At the rVV10 level, Ta2Se [P4/nmm, tetragonal] (biaxial ε∥ = -2%, (001) plane) shows an atomic volume of 19.4 Å³/atom. When unstrained Ta2Se (P4/nmm) is measured, the volume is 18.67 Å³/atom (diffraction).

At the vdW-DF2 level, TiReFe4 [F-43m, cubic] shows an atomic volume of 12.9 Å³/atom.

At the MACE-MPA-0 (machine-learned potential) level, infinite-layer LaNiO2 (uniaxially strained by +1.6% along [001]) shows an atomic volume of 13.5 Å³/atom.

According to DFT (PBEsol), Ga2Ge2O7 [C2/c] has an atomic volume of 12.1 Å³/atom.

At the rev-vdW-DF2 level, ordered Ge0.5Si4.5C [P3m1, trigonal] shows an atomic volume of 18.2 Å³/atom.

At the DFT (r2SCAN) level, Cr3W6Mo2 [C2/m, monoclinic] shows an atomic volume of 14.8 Å³/atom.

At the DFT (PBEsol) level, Pb4Sn3S7 [Imm2, orthorhombic] shows an atomic volume of 24.8 Å³/atom.

At the PET-OMat-S (machine-learned potential) level, Pd2CuSn [P4/mmm, tetragonal] shows an atomic volume of 15.8 Å³/atom.

At the SevenNet-l3i5 (machine-learned potential) level, GdAgO2 [P63/mmc, hexagonal] shows an atomic volume of 17.7 Å³/atom.

According to rVV10, Fe6AlGaSi4 [P6/mmm, hexagonal] has an atomic volume of 13.7 Å³/atom.

According to DFT (LDA), MgHgCdS3 [P3m1, trigonal] has an atomic volume of 23.7 Å³/atom.

At the BLYP level, Sr2Hg2InGa5 [C2, monoclinic] shows an atomic volume of 26.3 Å³/atom.

At the r2SCAN+rVV10 level, LaFe2CoC [P4/mmm, tetragonal] shows an atomic volume of 13.8 Å³/atom.

At the DFT (r2SCAN) level, La8Sb3As2S3 [C2/m, monoclinic] (uniaxially strained by +0.5% along [001]) shows an atomic volume of 30.5 Å³/atom.

According to hybrid DFT (HSE06), chalcopyrite CdSiAs2 [I-42d] (-1.5% biaxial strain in the (100) plane) has an atomic volume of 23.6 Å³/atom.

According to DFT (r2SCAN), InAl4N2P3 [R3m, rhombohedral] (biaxial ε∥ = -1%, (0001) plane) has an atomic volume of 17.0 Å³/atom.